formula	symmetry	lab value	method	result
Cs<sub>2</sub>CuTiCl<sub>6</sub>	I4/mmm, #139	-	HSE06	largest site-resolved magnetic moment 0.83 μB; saturation magnetization 0.04 T; energy change from FM to the most stable non-FM ordering 0.0 meV per magnetic atom
KNaSn<sub>2</sub>O<sub>3</sub>	P1, #1	-	PBEsol	polar well depth 6.6 meV/atom; barrier height ΔE for switching the polarization from +P to −P 6.6 meV/atom
TcRhGa2	Fm-3m	-	phonons alone in PBEsol, at 300 K	electron mean free path λ (300 K) 4.1 nm
LiNbWO6	R3	-	the Bethe-Salpeter equation (on r2SCAN's bands)	S<sub>1</sub> exciton binding energy (BSE) 0.742 eV; energy offset ΔE of the lowest optically bright exciton from the lowest singlet state 145 meV; total oscillator strength f<sub>tot</sub> of the first bright exciton 0.11 per nm³; f<sub>osc</sub> (first bright exciton, optimal polarization) 0.2 per nm³; exciton singlet–triplet splitting 321.4 meV
SmBiNb2O8	C2	-	r²SCAN	ε<sub>s</sub> 36.4
full-Heusler ScPd<sub>2</sub>Sn	-	superconducting temperature = 2.25 K (by transport measurements)	isotropic Eliashberg theory in PBEsol	isotropic Eliashberg T<sub>c</sub> 2.4 K
K2CoH5	P4/mmm	-	PBE	formation enthalpy -0.15 eV atom⁻¹
Mg<sub>4</sub>PdPt<sub>3</sub>	P4/mmm, #123	-	PBEsol	electron-phonon resistivity at 300 K along the direction of highest conductivity 2.51 uOhm cm; ρ<sub>max</sub>/ρ<sub>min</sub> over crystal directions 1.54; electrical resistivity of a square nanowire 8 nm wide at 300 K 10.6 uOhm cm
In<sub>2</sub>O<sub>2</sub>(CO<sub>3</sub>)	Cm, #8	-	a calculation of effective masses (r2SCAN on HSE06's structure, without spin-orbit coupling)	hole effective mass in the lightest direction 1.56 mₑ; largest principal effective mass of holes 7.34 mₑ; energy separation between the highest and second-highest valence bands at the VBM k-point 0.14 eV; min[E<sub>CB2</sub>(k) − E<sub>CB1</sub>(k)] for k near the CBM (r2SCAN) 3.16 eV; smallest separation ΔE<sub>min</sub> to the next band for near-edge hole states 0.04 eV; abs(E<sub>c</sub>↑ − E<sub>c</sub>↓) 0.00 eV
Sr<sub>3</sub>Al<sub>2</sub>Ge<sub>4</sub>	C2/m, #12	-	r²SCAN	mean atomic volume 24.6 A^3/atom
NbVO<sub>5</sub>	Pna2<sub>1</sub>, #33	-	HSE06	calculated smallest direct band-gap energy E<sub>g</sub>,dir 3.48 eV; mass per unit volume 3.26 g cm⁻³
Na<sub>2</sub>SnS<sub>3</sub>	C2/m, #12	-	r2SCAN+rVV10	formation enthalpy -1.05 eV atom⁻¹